Q: What does DFT-HSE06 give for Ag4 Au3 Cu2 Sb3 [P3m1, no. 156]?
A: The computed band gap is 0.00 eV.

Task: estimate the DFT-HSE06 result for C2 Cr1 Mo3 N2 [P3m1, no. 156].
Answer: elastic constant C33 889.4 GPa, elastic constant C44 300.8 GPa, Poisson's ratio (Hill average) 0.212, longitudinal speed of sound in a polycrystal 9.409 km/s, transverse speed of sound in a polycrystal 5.690 km/s and elastic Debye temperature 886.1 K

Q: What does PBEsol+SOC give for HfPdMnGa [F-43m]?
A: The computed band gap is 0.00 eV.

Q: What does TPSS give for Al6 Ca1 Sc1 [P4/mmm, no. 123]?
A: The computed band gap is 0.00 eV.

Q: What does DFT-HSE06 give for O6 Pb1 Sn2 Ti1 [P4mm, no. 99] (remark: doubtful: it includes the strain energy of another functional's geometry)?
A: The energy of formation is -1.87 eV per atom.

Task: estimate the DFT-r2SCAN result for Mg2 Sr1 Te3 [P-3m1, no. 164].
Answer: hole mass (harmonic mean over directions) 0.339 m_e and median energy of the optical transitions 5.016 eV

Task: estimate the DFT-PBEsol result for WZnAl2 [Pmm2].
Answer: energy of formation -0.02 eV per atom

Task: estimate the M11 result for Hg1 S5 Se1 Zn5 [P3m1, no. 156] (-2.4% axial strain in the [0001] direction).
Answer: onset of strong absorption (10 per μm) 6.975 eV, reflectance at 589 nm 10.65 %, refractive index at 589 nm 1.969, extinction coefficient at 589 nm 0.000, refractive index at 193 nm 2.287 and extinction coefficient at 193 nm 0.000

Task: estimate the BLYP result for Fe1 Pd4 Si2 [R-3m, no. 166] (same cell size and shape as FeRh4Si2).
Answer: density of states within about 0.2 eV of the Fermi level 0.611 states/eV per atom, spin polarisation near the Fermi level -45.03 % and largest spin moment on one atom 2.558 μB

Q: What does DFT-r2SCAN give for Cu2 Ge4 V1 Zr1 [P4mm, no. 99]?
A: The lowest optical phonon at the zone centre (negative if imaginary) is 94.88 cm⁻¹.

Q: What does DFT-r2SCAN give for Co1 Ga2 O6 [Pnnm, no. 58] (ferromagnetic order)?
A: The density of states within about 0.4 eV of the Fermi level is 0.372 states/eV per atom, the spin polarisation near the Fermi level is -98.29 % and the largest spin moment on one atom is 1.010 μB.

Task: estimate the HSE06+D3(BJ) result for C4H10N2O4 [P212121, no. 19] (under an applied pressure of 4 GPa).
Answer: lowest optical phonon at the zone centre (negative if imaginary) 53.33 cm⁻¹

Task: estimate the DFT-HSE06 result for Ga1 In1 S3 [P61, no. 169] (-1.5% axial strain in the [0001] direction).
Answer: computed band gap 3.26 eV
When unstrained Ga1 In1 S3 (P61) is measured, the band gap is 2.73 eV (imaging spectroscopic ellipsometry).

Q: What does SCAN give for O1 Se2 Te1 Y1 [P4/nmm, no. 129]?
A: The density of states within about 0.2 eV of the Fermi level is 0.141 states/eV per atom.

Q: What does DFT (LDA) give for C1 O1 Se1 [R3m, no. 160] ((10-10) biaxial strain, ε = +1.5%)?
A: The lowest optical phonon at the zone centre (negative if imaginary) is 89.05 cm⁻¹.

Q: What does SevenNet-0 (machine-learned potential) give for Co1 Pd2 Sb8 [P-1, no. 2] (remark: doubtful: it relaxed to a cell whose proportions differ from the given one's by over 8%)?
A: The volume is 23.8 Å³ per atom.

Task: estimate the DFT-PBEsol result for Co6 Fe1 Pt7 [C2/m, no. 12] (+3% biaxial (001) strain at constant perpendicular cell length) (remark: doubtful).
Answer: energy relative to the unstrained cell 37.09 meV/atom

Task: estimate the r²SCAN+rVV10 result for Ba1 Co1 Cu2 [R-3m, no. 166].
Answer: density of states within about 0.2 eV of the Fermi level 0.535 states/eV per atom, mean Fermi velocity 3.617 10⁵ m/s, spin polarisation near the Fermi level -23.03 % and largest spin moment on one atom 2.029 μB

Q: What does PET-MAD-S 1.6 (machine-learned potential) give for Hg1 Pt1 Sr2 [R3m, no. 160]?
A: The elastic constant C44 is 12.20 GPa, the Poisson's ratio (Hill average) is 0.348, the longitudinal speed of sound in a polycrystal is 2.753 km/s, the transverse speed of sound in a polycrystal is 1.330 km/s and the elastic Debye temperature is 134.3 K.

Q: What does vdW-DF-C09 give for Bi2 O1 S2 [P4/nmm, no. 129]?
A: The elastic constant C33 is 81.82 GPa, the elastic constant C44 is 18.94 GPa and the Poisson's ratio (Hill average) is 0.303.

Task: estimate the DFT-HSE06 result for NbSn3S5Se3 [Cm] (at 2 GPa).
Answer: density of states within about 0.4 eV of the Fermi level 0.232 states/eV per atom

Task: estimate the vdW-DF-C09 result for Au1 Cu4 In1 [C2/m, no. 12].
Answer: energy of formation 0.01 eV per atom

Task: estimate the HSE06+D3 result for C4H6Cl10Ge4 [P-1, no. 2] (+0.5% axial strain in the [010] direction).
Answer: longest distance from C to its first shell of neighbours 1.097 Å and mean transverse strain -0.451 %

Task: estimate the DFT-PBEsol result for zinc metasilicate [R32, no. 155] ((0001) biaxial strain, ε = -1.5%) (remark: doubtful).
Answer: hole mass (harmonic mean over directions) 1.261 m_e

Q: What does DFT-r2SCAN give for Al4 Co1 Ru3 [I4/mmm, no. 139] ((110) biaxial strain, ε = +0.5%)?
A: The lattice constant a is 4.166 Å, the lattice constant c is 11.89 Å, the density is 7.568 g/cm³, the mean distance to the nearest neighbour is 2.549 Å, the shortest distance from Al to its first shell of neighbours is 2.542 Å and the longest distance from Al to its first shell of neighbours is 3.031 Å.

Q: What does SevenNet-l3i5 (machine-learned potential) give for FeMnSe3 [Cmc21]?
A: The lowest optical phonon at the zone centre (negative if imaginary) is 83.83 cm⁻¹.

Q: What does DFT-r2SCAN give for tetra-auricupride (AuCu) ((100) biaxial strain, ε = -4.5%) (remark: doubtful)?
A: The energy relative to the unstrained cell is 13.45 meV/atom.

Q: What does DFT-PBEsol give for orthorhombic CaZrO3 [Pnma] (+1.6% biaxial strain in the (010) plane)?
A: The volume is 13.0 Å³ per atom.
As measured, unstrained CaZrO3 (Pnma) has a volume of 12.87 Å³/atom (diffraction).

Q: What does DFT (LDA) give for Pd3 Zr1 [Pm-3m, no. 221]?
A: The volume is 15.2 Å³ per atom.
In the lab, Pd3 Zr1 (P63/mmc) shows a volume of 15.74 Å³/atom (diffraction).

Task: estimate the PET-OMAD-S+D3(BJ) (machine-learned potential) result for Cd5 Hg6 Se4 Te8 Zn1 [Fmm2, no. 42].
Answer: volume 30.6 Å³ per atom

Task: estimate the DFT-PBEsol result for Co1 Fe5 Ga2 [Pbam, no. 55] (-1.5% strain along [100], no Poisson relaxation).
Answer: density of states within about 0.4 eV of the Fermi level 0.764 states/eV per atom, spin polarisation near the Fermi level -47.40 %, largest spin moment on one atom 2.388 μB, energy relative to the unstrained cell 3.140 meV/atom and uniaxial stress, positive in tension -5.378 GPa

Q: What does DFT-HSE06 give for MgSn2Se3 [C2/c]?
A: The energy of formation is -0.69 eV per atom.